Computed values

Compound  Space group  Case  lab value  Functional  Remark  Result
La2Bi4O9  C2  -  -  HSE  -  calculated energy band gap 2.46 eV
BaLaAlTiO6  F-43m  -  -  r²SCAN  -  mean atomic volume 11.8 Å3/atom
Sr2CaWO6  I4/m  -  Sr2CaWO6 (P21/c): optical gap = 3.6 eV (at room temperature, from the onset of optical absorption)  r2SCANh  -  calculated minimum vertical gap between the valence and conduction bands 4.42 eV; volumetric mass density 5.98 g/cc; energy relative to competing phases 17 meV/atom
Ca3LaH9  Cm, monoclinic  -  -  DD-r2SCANH with spin-orbit coupling  -  calculated energy band gap 2.57 eV
SrZnHf2O6  R-3, rhombohedral  -  -  HSE  -  calculated energy band gap 5.73 eV
RuIr3Ga4(110)  Im-3m, cubic  -  -  r²SCAN  -  surface energy 1.67 J m⁻²
half-Heusler HfPtPb  -  -  -  r²SCAN  -  heat of formation -0.80 eV per atom
Fe3Ga2  C2/m, monoclinic  -  -  r²SCAN  -  heat of formation -0.07 eV per atom
HfTi4N4  I4/m, tetragonal  -  -  r²SCAN  -  bulk modulus B_0 247 GPa
Na2ZnH2Te  Pnma, orthorhombic  -  -  an optimally tuned hybrid (PBE-based)  -  tuned percentage of short-range HF exchange 44.3 %; WF spread Ω for the orbital used to tune the hybrid 2.88 Å²
NaSnP  P63mc, hexagonal  scheme: MBD-FI, parts: layers  -  HSE06 without dispersion (on r2SCAN+rVV10's structures)  -  HSE06 exfoliation energy without dispersion correction 51.0 meV/Å²
In32Sn2Bi30O  Pm, monoclinic  -  -  r2SCAN+rVV10  -  modulus of elasticity in shear 15 GPa; Young's modulus 39 GPa
marcasite-type ruthenium diantimonide  -  -  formation enthalpy = -50.4 kJ/mol (give or take 0.016, by direct synthesis calorimetry)  r2SCAN+rVV10  -  heat of formation -0.30 eV per atom
Ge3Si3AsN7  P31c, trigonal  -  -  HSE  -  heat of formation -0.48 eV per atom
Tl3In(SO4)4F4  P-1, triclinic  -  -  r2SCAN+rVV10  -  mean atomic volume 13.6 Å3/atom
In2SeS2  R-3m, rhombohedral  -  -  r2SCAN+rVV10  -  calculated minimum vertical gap between the valence and conduction bands 1.03 eV
NaLi3Mg4Sb4O16  I-42d, tetragonal  -  -  r²SCAN  -  modulus of elasticity in shear 61 GPa; Young's modulus 153 GPa
indium phosphate  Pmn21, orthorhombic  -  -  r²SCAN  -  total magnetic moment per atom 0.00 μ_B/atom
Zr2CuAu3In2  P-4m2, tetragonal  -  -  HSE  -  calculated energy band gap 0.00 eV
copper(I) perrhenate  Cmcm, orthorhombic  -  CuReO4 (phase not stated): density = 5.7 g/cm³  r²SCAN  -  volumetric mass density 6.36 g/cc; atomisation energy per atom 5.22 eV per atom
Sc6Ni16Ge7  Fm-3m  -  -  r²SCAN  the magnetic order is undecided  total magnetic moment per atom 0.03 μ_B/atom
AgNb2O6  P21/c, monoclinic  -  -  r²SCAN  -  volumetric mass density 5.73 g/cc; energy relative to competing phases 30 meV/atom; atomisation energy per atom 5.90 eV per atom
CuCrO4  P-1  -  -  r2SCAN+U+rVV10  -  volumetric mass density 4.29 g/cc
4H-Au  P63/mmc  -  -  r²SCAN  -  total magnetic moment per atom 0.00 μ_B/atom
MgAl2Te4(100)  I-4, tetragonal  against: water  -  r2SCAN+rVV10  about 0.4 eV less on a face of like energy  depth of the valence band maximum below the vacuum level in semilocal DFT 6.46 eV; χ (semilocal DFT) 3.88 eV
Co4Ge3As  Pmn21, orthorhombic  -  -  r²SCAN  -  heat of formation -0.12 eV per atom
LuYS3  Pnma, orthorhombic  -  -  HSE  -  calculated minimum vertical gap between the valence and conduction bands 3.41 eV; calculated band gap including spin-orbit coupling 3.03 eV
Zr6Al2O  Fm-3m, cubic  -  -  r²SCAN  -  total magnetic moment per atom 0.00 μ_B/atom
CdZn3In2Al2As4S4(001)  Cmm2, orthorhombic  -  -  r²SCAN  may be polar  surface energy 1.17 J m⁻²
Ti5O4  I4/m  -  -  r²SCAN  -  calculated energy band gap 0.00 eV
CaY7Si3O16(AsO4)  P1  -  -  HSE  -  calculated minimum vertical gap between the valence and conduction bands 5.94 eV; calculated band gap including spin-orbit coupling 5.94 eV
Sr2CoTaO6  Fm-3m, cubic  -  -  r²SCAN  -  volumetric mass density 7.25 g/cc; atomisation energy per atom 6.16 eV per atom